Simulation summary

r²SCAN predicts that cubic BaTiO3 (Pm-3m) has a calculated smallest direct gap of 2.303 eV. When it is measured, the band gap is 3.41 eV (thermal gap from high-temperature equilibrium conductivity (above 600 C), conductivity minimum vs PO2).

HSE gives Co2Ag3Al3 (P4/mmm) a net moment of 0.35 μB per atom.

HSE predicts that Al$_{2}$SiSe (R$\bar{3}$m) has a density of states within about 0.2 eV of the Fermi level of 0.254 states/eV per atom, a mean Fermi velocity of 10.35 10⁵ m/s, a shear modulus (Hill average) of 36.87 GPa, a Young's modulus (Hill average) of 96.54 GPa, an elastic constant C11 of 123.6 GPa and an elastic constant C12 of 70.44 GPa.

DFT-LDA gives Cs2RuF6 (P-3m1, trigonal) a net moment of 0.22 μB per atom.

HSE06+D3 gives C$_{4}$H$_{3}$P$_{3}$ (Pc) a calculated band gap of 2.75 eV.

HSE03+SOC gives BeCu$_{3}$O$_{4}$ (P$\bar{4}$3m) (remark: without LO-TO splitting) a top optical phonon of 739 cm⁻¹.

GGA-PBEsol gives ordered Sc$_{0.4}$In$_{0.4}$Al$_{0.2}$N (R3m) (R3m chemical order, 12% hetero-pairs) a calculated band gap of 1.39 eV.

r2SCAN+D3(BJ) predicts that C$_{8}$H$_{20}$Cl$_{4}$Se$_{2}$Sn (P2$_{1}$/c) (at a pressure of 1 GPa) has a mean electron mass of 1.82 electron masses.

r²SCAN predicts that Co$_{2}$AgRu$_{4}$ (Imm2) has a net moment of 0.58 μB per atom.

HSE predicts that Ni$_{7}$Co (R$\bar{3}$m) (remark: doubtful) has a volume of 11.3 Å³ per atom.

rVV10 predicts that CaH$_{2}$O$_{2}$ (P$\bar{3}$m1) has a shear modulus (Hill average) of 23.28 GPa, a Young's modulus (Hill average) of 58.75 GPa, an elastic constant C11 of 107.2 GPa, an elastic constant C12 of 35.11 GPa and an elastic constant C13 of 15.64 GPa. In experiments on CaH2O2 (P-3m1), the shear modulus is 21.2 GPa (single crystal, Brillouin scattering), the Young's modulus is 38 GPa, the C11 is 102 GPa (single crystal, Brillouin scattering), the C12 is 32.1 GPa (single crystal, Brillouin scattering) and the C13 is 8.4 GPa (portlandite, single crystal, Brillouin spectroscopy).

r²SCAN gives MnGa$_{4}$ (Im$\bar{3}$m) (strained +3% in shear between [110] and [001]) (remark: not the ground state) a density of states within about 0.2 eV of the Fermi level of 0.283 states/eV per atom, a spin polarisation near the Fermi level of 68.29 %, a largest spin moment on one atom of 1.142 μB, an energy relative to the unstrained cell of 3.434 meV/atom and a shear stress of 2.165 GPa. As measured, unstrained MnGa4 (cubic PtHg4 type, Im-3m) has an ordered moment of 0.8 μB (for Mn, 1.5 K, neutron powder diffraction).

GGA-PBEsol gives Rh$_{4}$AuMg$_{3}$ (I4$_{1}$/amd) (at a pressure of 2.5 GPa) a volume of 14.5 Å³ per atom.

GGA-PBEsol gives tetragonal PtS (-1.5% equibiaxial strain in (001)) a calculated band gap of 0.47 eV. Measurements on unstrained PtS (P42/mmc) find a band gap of 1.4 eV (powder, diffuse reflectance).

r²SCAN predicts that La$_{3}$Y$_{2}$GaO$_{9}$ (P3m1) has a calculated band gap of 1.70 eV.

HSE gives Ba3Sr3Zn2CdSn3 (Imm2) a volume of 35.0 Å³ per atom.

HSE predicts that Pb$_{3}$SnS$_{4}$ (C2/c) has a density of 6.920 g/cm³, a mean distance to the nearest neighbour of 2.934 Å, a lattice constant a of 14.53 Å, a lattice constant b of 8.385 Å, a lattice constant c of 7.260 Å and a β of the conventional cell of 109.5 °.

r2SCANh predicts that LaPS (Pnma) (+3% strain along the [100] axis, no transverse cell relaxation) has a calculated smallest direct gap of 1.277 eV.

SCAN+rVV10 predicts that Fe$_{4}$CoSn$_{2}$ (R$\bar{3}$m) (at a pressure of 6 GPa) has a density of states within about 0.2 eV of the Fermi level of 0.456 states/eV per atom, a spin polarisation near the Fermi level of -30.35 % and a largest spin moment on one atom of 2.768 μB.

r²SCAN gives IrCu$_{4}$Ag (P3m1) (+3% strain along the [11$\bar{2}$0] axis, no transverse cell relaxation) a mean distance to the nearest neighbour of 2.571 Å, a shortest distance from Ir to its first shell of neighbours of 2.635 Å and a longest distance from Ir to its first shell of neighbours of 2.944 Å.

HSE gives BaZnO$_{2}$ (P3$_{1}$21) (ε_[0001] = +2%, uniaxial) a mean transverse strain of -0.629 %.

BEEF-vdW predicts that Fe2PtPdNi4 (P4/mmm) has a density of states within about 0.2 eV of the Fermi level of 0.796 states/eV per atom, a spin polarisation near the Fermi level of -62.20 %, a largest spin moment on one atom of 3.024 μB, a magnetocrystalline anisotropy (positive for an easy axis) of 0.049 meV/atom, a magnetocrystalline anisotropy per volume (positive for an easy axis) of 0.661 MJ/m³ and an orbital moment of the most magnetic element of 0.068 μB.

PBEsol+DMFT gives paramontroseite VO$_{2}$ (Pnma) (-2.4% biaxial strain in (010), no Poisson relaxation) a largest lasting moment of a d shell in the paramagnet of 0.678 μB, a largest instantaneous moment of a d shell of 1.584 μB and a mass enhancement of the quasiparticles of 2.065.

r²SCAN gives M-type LuTaO$_{4}$ (remark: doubtful) a mean electron mass of 1.63 electron masses.